| Crystal | Symmetry | System | experimental value | Method | Remark | Result |
|---|---|---|---|---|---|---|
| Sr3NbTi2O9 | P4/mmm | biaxial ε∥ = -1.5%, (001) plane | - | PBE | - | volume 12.4 Å³/atom |
| Y3Sn6N11 | P4bm | on the lattice of Y3Ge6N11 | - | HSE06@PBE | - | calculated band gap 1.93 eV |
| TaPtS2Se2 | P-3m1 | +1% biaxial strain in the (0001) plane, other dimensions held | - | LDA | - | density of states within about 0.2 eV of the Fermi level 0.357 states/eV per atom |
| TiGeSi2O8 | P3m1 | at p = 5 GPa | - | rSCAN | - | calculated smallest direct gap 5.227 eV |
| NaF2 | - | free-standing 2D crystal | - | LDA | - | density of states within about 0.4 eV of the Fermi level 0.210 states/eV per atom |
| Pb2SnTiO6 | P4/mmm | - | - | MS2 | doubtful: it includes the strain energy of another functional's geometry | formation energy -2.01 eV/atom |
| NaSb | Fd-3m | - | NaSb (P21/c): volume = 29.80 Å³/atom (diffraction) | PBEsol | - | volume 27.4 Å³/atom |
| ordered Na0.5Li0.5C | C2/c | - | - | PBE0@PBE | - | calculated smallest direct gap 5.554 eV |